DFT results

The Sn_Al defect in LuIrAl (space group P-62m, hexagonal) (dopant: Sn, 16.7%) was studied in r2SCAN, where its density of states within about 0.4 eV of the Fermi energy equals 0.561 states/eV per atom. The (110) surface of La2Pd2O5 (space group P42/m) (9.4 Å film) was studied in PBEsol, where its IP equals 3.35 eV. Within HSE06, Ag3Cu (11-20) (space group P-6m2, hexagonal) (5.6 Å slab) is found to have a computed Eg of 0.00 eV. Within PBEsol, the neutral v_W defect (site 2 of 3) in VW5N6 (space group P-6m2, hexagonal) (simulation box of 48 atoms) is found to have a density of states within about 0.4 eV of the Fermi energy of 0.420 states/eV per atom. Within r2SCAN, the (010) surface of TiVO4 (space group P21/m) (9.2 Å film) is found to have a largest atomic spin magnetic moment of 0.815 μ_B. Within HSE06, the H_O defect (site 2 of 4) in Ba2Sc2O5 (space group C2/c, monoclinic) (1 in every 20 substituted) is found to have a cell parameter a of 8.923 Å, a lattice parameter b of 8.663 Å, a unit cell dimension c of 8.178 Å, a ⟨dNN⟩ (dopant site, 2-fold coordination) of 2.159 Å and a ΔV/V (per-atom volumes) of -0.744 %. Within optPBE-vdW, CoNi (space group P-6m2, hexagonal) is found to have a density of states within about 0.4 eV of the Fermi energy of 1.141 states/eV per atom, a spin polarization near the Fermi level of -69.52 % and a largest atomic spin magnetic moment of 1.639 μ_B. Measurements on CoNi (alloy, Fm-3m) find an ordered moment of 1.8 μB (for Co, neutron diffuse scattering). Cu4MnTe4 (space group I-42m, tetragonal) was studied in BEEF-vdW, where its computed Eg equals 0.00 eV. Al2AsSb (space group Pmc2_1, orthorhombic) was studied in LDA, where its volume per atom equals 25.2 Å^3/atom. The N_O defect (site 8 of 9) in Al2O3 (space group Pm, monoclinic) (1 in every 18 substituted) was studied in LDA, where its total spin magnetic moment of the cell equals 1 μ_B and its largest atomic spin magnetic moment equals 0.846 μ_B. KBS2 (space group R-3c) was studied in LDA (remark: doubtful: it includes the strain energy of another functional's geometry), where its ΔHf equals -0.92 eV per atom. The (10-10) surface of Ni2Cu7 (space group P-31m) (11.2 Å film) was studied in PBEsol, where its density of states within about 0.2 eV of the Fermi energy equals 0.673 states/eV per atom.